| compound | symmetry | expt. | method | remark | enthalpy of formation [eV/atom] |
|---|---|---|---|---|---|
| InGa5P3SbAs2 | Pm | - | PBEsol | - | -0.27 |
| Zr₄Ni₃PdSn₄ | P4̄3m, cubic | - | PBE | - | -0.71 |
| LiRhAl₂ | Fm3̄m, cubic | - | PBE | doubtful: it includes the strain energy of another functional's geometry | -0.69 |
| hafnium titanate | P2₁, monoclinic | HfTiO4 (orthorhombic alpha-PbO2 type, disordered, Pbcn): formation enthalpy -2034 kJ/mol (powder, 298 K, oxide-melt solution calorimetry with tabulated oxide enthalpies) | SevenNet-0 (machine-learned potential) | - | -3.26 |
| Cd2Zn5O7 | R3m | - | LDA | doubtful: it includes the strain energy of another functional's geometry | -1.61 |
| CoNiAg₂Cu₄ | P4/nmm, tetragonal | - | LDA | doubtful: it includes the strain energy of another functional's geometry | 0.22 |
| Sc₃In₂N₅ | Immm, orthorhombic | - | PBE | - | -0.99 |
| Pd₃PtSiGe₃ | Imm2, orthorhombic | - | PET-OMAD-S (machine-learned potential) | - | -0.48 |
| WGeSi | Cm, monoclinic | - | PBEsol | - | -0.22 |
| HfTaSi4 | C2/m | - | r2SCAN | - | -0.39 |
| TiMoN | Imma, orthorhombic | - | PBEsol | - | -0.96 |
| Sc₄InGa₂AlN₈ | Cm, monoclinic | - | r2SCAN+rVV10 | doubtful: it includes the strain energy of another functional's geometry | -1.36 |